Computed values

compound  symmetry  functional  bulk modulus [GPa]  experiment
Fe2CoPt2Ni3  Pmm2, no. 25  EAM (force field)  181  -
Pb2ZrGeO6  Amm2  r2SCAN+rVV10  111  -
CuPt-ordered GaAlAs2  R3m, no. 160  PET-OMat-S+D3(BJ) (machine-learned potential)  70  -
LiFeHf2O6  R3, no. 146  PET-OMat-S (machine-learned potential)  135  -
ScAl3O6  R-3, no. 148  SevenNet-0 (machine-learned potential)  210  -
In2PSb  P4/mmm, no. 123  SevenNet-0 (machine-learned potential)  62  -
Ru3NiSi8  R-3m  PET-OMat-S (machine-learned potential)  157  -
AgCu4NiSn2  Amm2, no. 38  MACE-MPA-0 (machine-learned potential)  104  -
Cd2HgTe3  I-4m2  PET-OMat-S+D3(BJ) (machine-learned potential)  38  -
CdSnO3  R32, no. 155  PBE+D3  140  CdSnO3 (phase not stated): bulk modulus = 185 GPa
NaLaSeTe  R3m, no. 160  PET-MAD-S 1.6 (machine-learned potential)  32  -
beta-Si3N4  -  CHGNet 0.3.0 (machine-learned potential)  192  bulk modulus = 220 GPa (β, ceramic, isotropic polycrystal)
zinc-blende MgSe  -  DFT-PBE  45  MgSe (Fm-3m): bulk modulus = 62.8 GPa (powder, energy-dispersive X-ray diffraction under pressure)
IrO2  P4_2/mnm, no. 136  DFT-r2SCAN  298  -
Cr2FeCoO6  R3, no. 146  SevenNet-0 (machine-learned potential)  139  -
Ca6As2Cl3Br3  Pmmm, no. 47  PET-OMAD-S (machine-learned potential)  39  -
LaSc2BiO6  R3, no. 146  DFT-PBEsol  126  -
zinc-blende AgCl  -  SevenNet-0 (machine-learned potential)  35  AgCl (Fm-3m): bulk modulus = 44.1 GPa
Cd3S2Se  I-4m2  Stillinger-Weber (force field)  58  -
rock-salt CdS  -  DFT (LDA)  86  CdS (wurtzite, P63mc): bulk modulus = 62 GPa (298 K)
Zn5S2Se2Te  R3m, no. 160  Stillinger-Weber (force field)  88  -
Hf2SSe3  P3m1, no. 156  MACE-MPA-0+D3(BJ) (machine-learned potential)  34  -
LiNaTa2O6  R3, no. 146  SevenNet-l3i5 (machine-learned potential)  104  -
R8 Ge  R-3, no. 148  GFN1-xTB (tight binding)  60  Ge (diamond structure, Fd-3m): bulk modulus = 74.9 GPa (295 K)